{"formula": "orthorhombic AgGaSe2 (silver selenogallate)", "sg": "No. 72", "experiment": "AgGaSe2 (chalcopyrite, I-42d): band gap 1.8 eV (298 K)", "xc": "HSE06+D3", "computed E_g [eV]": 2.11}
{"formula": "Ti4PbC3", "sg": "P63/mmc", "xc": "MS0", "N(E) within ~0.4 eV of E_F [states/eV per atom]": 0.323}
{"formula": "tetragonal HgLiTlTe2", "sg": "No. 119", "xc": "DFT-PBEsol", "formation energy per atom [eV per atom]": -0.42}
{"formula": "trigonal GaScSi2", "sg": "No. 164", "xc": "r2SCAN+SOC", "volume [Å^3/atom]": 17.7}
{"formula": "cubic Li9NSe3", "sg": "No. 221", "xc": "DFT-HSE06", "mass per unit volume [g/cm3]": 2.842, "mean NN distance [angstrom]": 2.260, "unit-cell parameter a [angstrom]": 5.679, "Se-site bond length averaged over the 10 nearest neighbours [angstrom]": 2.656}
{"formula": "rokühnite (H4FeO2Cl2)", "case": "+3% uniaxial strain along [001]", "experiment": "H4FeO2Cl2 (C2/m): b = 8.548, c = 3.637 Å (X-ray diffraction, on the paper's own axes)", "xc": "DFT-r2SCAN", "cell length c [angstrom]": 3.692}
{"formula": "NiAs-type baria", "sg": "No. 194", "case": "-1.6% biaxial strain in the (11-20) plane", "xc": "WC", "strain energy per atom [meV/atom]": 4.388, "mean biaxial stress (tension positive) [GPa]": -2.156}
{"formula": "rhombohedral SnCu6", "sg": "No. 166", "case": "+0.75% biaxial strain in the (10-10) plane", "xc": "GFN1-xTB (tight binding)", "volume [Å^3/atom]": 14.1}
{"formula": "orthorhombic Sn2Si2CGe3", "sg": "No. 35", "case": "+3% shear strain between [001] and [010]", "xc": "DFT-r2SCAN", "N(E) within ~0.2 eV of E_F [states/eV per atom]": 0.117, "strain energy per atom [meV/atom]": 3.416, "τ_shear [GPa]": 1.715}
{"formula": "orthorhombic Ti5Ru6W", "sg": "No. 65", "xc": "DFT-r2SCAN", "volume [Å^3/atom]": 14.5}
{"formula": "cubic Pt7Co", "sg": "No. 225", "case": "-1% biaxial strain in the (001) plane", "xc": "DFT-r2SCAN", "remark": "doubtful", "N(E) within ~0.2 eV of E_F [states/eV per atom]": 0.966}
{"formula": "tetragonal PtCo2FeN", "sg": "No. 123", "case": "+2% biaxial strain in the (001) plane, other dimensions held", "xc": "DFT-HSE06", "magnetization M [μB per atom]": 1.43}
{"formula": "trigonal Ni2Co", "sg": "No. 164", "xc": "MACE-MPA-0 (machine-learned potential)", "bulk modulus B [GPa]": 210}
{"formula": "brookite titanium(IV) oxide", "case": "+1.8% shear strain between [001] and [100]", "experiment": "unstrained TiO2 (anatase, I41/amd): electron mass 1 m_e (single crystal)", "xc": "optPBE-vdW", "electron effective mass m* [m_0]": 1.36}
{"formula": "trigonal Al3B3N4P2", "sg": "No. 156", "xc": "r2SCAN+rVV10", "unit-cell parameter a [angstrom]": 2.901, "cell length c [angstrom]": 17.39, "mass per unit volume [g/cm3]": 3.032, "mean NN distance [angstrom]": 1.732}
{"formula": "hexagonal Lu2MgB6", "sg": "No. 191", "case": "P6/mmm order with 33% unlike pairs", "xc": "r2SCAN+SOC", "N(E) within ~0.4 eV of E_F [states/eV per atom]": 0.192}